First-principles data

* CsAuHg [Imm2]: r2SCAN meta-GGA theoretical minimum direct energy gap 0.33 eV
* cubic CuCl (copper chloride) [P-43m, #215]: r2SCAN+rVV10 theoretical minimum direct energy gap 1.22 eV; vs lab value: CuCl (F-43m): band gap 3.39 eV (2 K)
* trigonal Tl3LuV2O8 (thallium lutetium vanadium oxide) [P-3m1, #164]: HSE06 hybrid DFT theoretical minimum direct energy gap 4.14 eV
* BaZrB2S6 [R-3]: HSE06 hybrid DFT theoretical minimum direct energy gap 2.63 eV